Calculated properties

crystal  space group  case  theory  result  measured
Mn4GaAl  Cmmm  -  r2SCAN meta-GGA  a-axis lattice constant 3.930 Å; length of lattice vector b 8.807 Å; cell length c 3.930 Å; volumetric mass density 7.726 g cm⁻³; avg. NN distance rNN 2.399 Å  -
AlTi2C MAX phase  -  -  r2SCAN meta-GGA  a-axis lattice constant 3.055 Å; cell length c 13.72 Å; volumetric mass density 4.037 g cm⁻³; avg. NN distance rNN 2.299 Å; shortest center-to-vertex distance in the Al coordination polyhedron 2.886 Å; longest Al–neighbour distance in the first coordination sphere 3.055 Å  a = 3.04, c = 13.6 Å (powder, XRD), density 4.1 g/cm³ (211 MAX phase)
In2Co  Fddd, orthorhombic  at 2.5 GPa  r2SCAN meta-GGA  a-axis lattice constant 5.129 Å; length of lattice vector b 9.390 Å; cell length c 17.54 Å; volumetric mass density 9.074 g cm⁻³; avg. NN distance rNN 2.638 Å; shortest center-to-vertex distance in the Co coordination polyhedron 2.632 Å  In2Co (CuMg2 type, Fddd) at ambient pressure: density 8.68 g/cm³; In2Co (Fddd): a = 5.282, b = 9.402, c = 17.846 Å (diffraction, on the paper's own axes)
NiPtCo2  P4/mmm, tetragonal  -  DFT (PBEsol)  a-axis lattice constant 3.579 Å; cell length c 3.653 Å; volumetric mass density 13.19 g cm⁻³; avg. NN distance rNN 2.531 Å; shortest center-to-vertex distance in the Pt coordination polyhedron 2.531 Å; longest Pt–neighbour distance in the first coordination sphere 2.557 Å  -